DFT results

Task: estimate the r2SCAN+rVV10 result for 4H-ZnS in P63mc (+1% uniaxial strain along [11-20]).
Answer: calculated smallest direct gap 2.660 eV
Experimentally, unstrained ZnS (4H, P63mc) has a band gap of 3.85 eV.

Task: estimate the HSE06+D3(BJ) result for berndtite (SnS$_2$) in P$\bar{3}$m1, no. 164 (+1.2% shear strain between [0001] and [11-20]).
Answer: calculated smallest direct gap 2.773 eV
In experiments on unstrained SnS2 (CdI2 type, P-3m1), the smallest direct gap is 2.88 eV (single crystal, forbidden direct transitions, optical absorption).

Q: What does WC give for TaNO in C2/m (-3% uniaxial strain along [001])?
A: The calculated smallest direct gap is 2.320 eV.
As measured, unstrained TaNO (C2/m) has a smallest direct gap of 2.59 eV (powder, optical).

Q: What does PBEsol+D3 give for rhombohedral Al4C3 in R-3m (+1.2% uniaxial strain along [11-20])?
A: The calculated smallest direct gap is 1.867 eV.

Task: estimate the GGA-PBEsol result for Sc$_2$InAlN$_4$ in C2/m, no. 12 (-1.6% uniaxial strain along [100]).
Answer: calculated smallest direct gap 1.887 eV

Q: What does GGA-PBEsol give for wurtsalt ZnZrN$_2$ (at 10 GPa)?
A: The calculated smallest direct gap is 2.623 eV.

Task: estimate the BEEF-vdW result for BiGaO$_3$ in R3c, no. 161.
Answer: calculated smallest direct gap 3.483 eV

Q: What does DD-RSH-CAM give for orthorhombic perovskite LaScO$_3$ (-1.2% uniaxial strain along [010])?
A: The calculated smallest direct gap is 7.316 eV.
When unstrained LaScO3 (Pnma) is measured, the band gap is 6.0 eV (onset of optical conductivity).

Q: What does HSE give for chalcopyrite ZnSiN$_2$ (+1% biaxial strain in the (001) plane, other dimensions held)?
A: The calculated smallest direct gap is 4.752 eV.

Task: estimate the HSE result for RbTlI$_2$ in R3m, no. 160.
Answer: calculated smallest direct gap 3.685 eV

Q: What does HSE give for Mg3Zn3S4Se2 in P4mm (on the lattice of Mg3Cd3S4Se2)?
A: The calculated smallest direct gap is 1.662 eV.

Task: estimate the optB88-vdW result for In2CdF4 in I4/mmm (+3.6% biaxial strain in the (001) plane).
Answer: calculated smallest direct gap 1.445 eV

Q: What does r²SCAN give for InGaY$_4$N$_6$ in Cm, no. 8?
A: The calculated smallest direct gap is 1.457 eV.

Task: estimate the HSE result for BeCd$_2$ZnSe$_4$ in R3m, no. 160.
Answer: calculated smallest direct gap 1.918 eV

Q: What does GGA-PBEsol give for CsRb$_2$KS$_2$ in P$\bar{4}$m2, no. 115 (+3.6% uniaxial strain along [100], other dimensions held)?
A: The calculated smallest direct gap is 1.988 eV.

Q: What does GGA-PBEsol give for Mg$_2$CdZnSe$_4$ in Cm, no. 8 (+0.8% biaxial strain in the (001) plane)?
A: The calculated smallest direct gap is 1.514 eV.

Task: estimate the HSE result for Cs$_4$BaSr$_3$Bi$_4$ in I$\bar{4}$2m, no. 121 (-0.8% biaxial strain in the (001) plane).
Answer: calculated smallest direct gap 1.221 eV, energy relative to the unstrained cell 0.450 meV/atom and mean in-plane stress, positive in tension -0.175 GPa

Task: estimate the HSE result for B1 NaF.
Answer: calculated smallest direct gap 8.634 eV
As measured, it has a band gap of 11.6 eV (NaCl structure).

Task: estimate the GAM result for Ga$_5$P$_2$As$_2$Sb in R3m, no. 160 (at 6 GPa) (remark: doubtful: the gap is so narrow that the bands may be crossed or inverted).
Answer: calculated smallest direct gap 0.074 eV

Task: estimate the HSE result for ordered PbS$_{0.4}$Se$_{0.6}$ in I4/mmm, no. 139 (+3% biaxial strain in the (001) plane, other dimensions held).
Answer: calculated smallest direct gap 0.966 eV, energy relative to the unstrained cell 20.34 meV/atom and mean in-plane stress, positive in tension 3.514 GPa

Q: What does GGA-PBEsol give for ordered AlP$_{0.5}$Sb$_{0.5}$ in Pmn2$_1$, no. 31 (on the lattice of Ga2PSb)?
A: The calculated smallest direct gap is 0.365 eV.

Task: estimate the GGA-PBEsol result for Sr$_4$YSc$_7$O$_{16}$ in Pm, no. 6 (at 8 GPa).
Answer: calculated smallest direct gap 3.436 eV

Task: estimate the HSE06+D3(BJ) result for GeGaSbSe in P3m1, no. 156.
Answer: calculated smallest direct gap 0.488 eV

Q: What does v2-sregTM give for Al$_2$CS in P$\bar{4}$m2, no. 115?
A: The calculated smallest direct gap is 1.490 eV.